First-principles data

Calculations on tetragonal Si₂SnGe in P4̄m2, No. 115 with WC yield a cell volume per atom of 24.1 Å3/atom.
With GGA-PBEsol, we obtain for orthorhombic CoNi₂CuAl₄ in Pmmm, No. 47 (under uniaxial strain of -0.75% in the [001] direction) a cell parameter a of 2.870 angstrom, a length of lattice vector b of 5.761 angstrom, a c-axis length of 5.740 angstrom, a density ρ of 6.085 g/cm3, an average nearest-neighbor distance of 2.473 angstrom and a shortest Co–neighbor distance in the first coordination shell of 2.475 angstrom.
With GGA-PBE, we obtain for raspite (PbWO4) in P21/c (-0.5% uniaxial strain along [100]) a cell parameter a of 5.668 angstrom, a length of lattice vector b of 5.088 angstrom, a c-axis length of 13.95 angstrom, a density ρ of 7.978 g/cm3, an average nearest-neighbor distance of 1.943 angstrom and a shortest W–neighbor distance in the first coordination shell of 1.793 angstrom. When PbWO4 (P21/c) is measured, a = 5.567, c = 13.577 Å (single crystal, single-crystal X-ray diffraction, on the paper's own axes). When unstrained PbWO4 (monoclinic, P21/c) is measured, the density is 8.46 g/cm³.
With PBE+D3(BJ), we obtain for monoclinic ZrPtAs₂Cl₂ in P2/m, No. 10 (remark: doubtful) a DOS within ~0.2 eV of E_F of 0.421 states/eV per atom.
With GGA-PBE, we obtain for tetragonal Pb₂RuSnO₆ in I4/m, No. 87 a DOS within ~0.2 eV of E_F of 0.446 states/eV per atom, a spin polarisation near the Fermi level of -94.14 % and a maximum spin magnetic moment on a single atom of 1.177 μ_B.
With GGA-PBEsol, we obtain for orthorhombic VNbO₄ in Cmmm, No. 65 ((001) plane strained biaxially by +1%) a cell parameter a of 6.634 angstrom, a length of lattice vector b of 6.727 angstrom, a c-axis length of 2.928 angstrom, a density ρ of 5.283 g/cm3, an average nearest-neighbor distance of 1.979 angstrom and a shortest V–neighbor distance in the first coordination shell of 1.963 angstrom.
With HSE, we obtain for cubic perovskite PbTiO₃ a calculated lowest direct bandgap of 2.762 eV.
With GGA-PBE, we obtain for hexagonal TaPbSe₂ in P6̄m2, No. 187 (at 3 GPa) a calculated band gap of 0.00 eV. As measured, TaPbSe2 (P-6m2) at ambient pressure has a band gap of 0 eV (a metal, no gap).
With PBE+U, we obtain for SrZnVF7 in C2 a magnetization M of 0.20 μB per atom.
With GGA-PBE, we obtain for orthorhombic TiSi in Cmmm, No. 65 ((001) plane strained biaxially by -1%) a DOS within ~0.2 eV of E_F of 0.553 states/eV per atom, a strain energy of 1.941 meV per atom and a mean in-plane normal stress in the tension-positive convention of -1.954 GPa.
With AM05, we obtain for NiW in P4/mmm (+2.4% shear strain between [100] and [001]) a DOS within ~0.2 eV of E_F of 0.907 states/eV per atom, a strain energy of 4.184 meV per atom and a shear stress of 4.322 GPa.
With MACE-MPA-0 (machine-learned potential), we obtain for trigonal Cd₄Hg₂SeTe₅ in P3m1, No. 156 (remark: without LO-TO splitting) a highest optical phonon frequency at Γ of 156 cm⁻¹.
With GGA-PBEsol, we obtain for orthorhombic Mg₂Pb₃S₄Se in Imm2, No. 44 (shear strain of +0.75% between the [001] and [100] directions) a strain energy of 0.172 meV per atom and a shear stress of 0.318 GPa.
Calculations on MnP-type FeAs in Pnma, No. 62 with GGA-PBEsol yield a density ρ of 8.406 g/cm3, an average nearest-neighbor distance of 2.304 angstrom, a cell parameter a of 5.384 angstrom, a length of lattice vector b of 3.219 angstrom, a c-axis length of 5.962 angstrom and an average of the 8 shortest interatomic distances from the As site of 2.491 angstrom. Experiment gives FeAs (Pnma) a density of 7.83 g/cm³ (298 K) and a = 6.03 Å (oP8, on the paper's own axes).
Calculations on Cd3S2Se in P3m1 with PBE+D3(BJ) yield a ΔE_f of -0.64 eV per atom.
With GGA-PBEsol, we obtain for Mn3CoN in R3m a magnetization M of 0.78 μB per atom.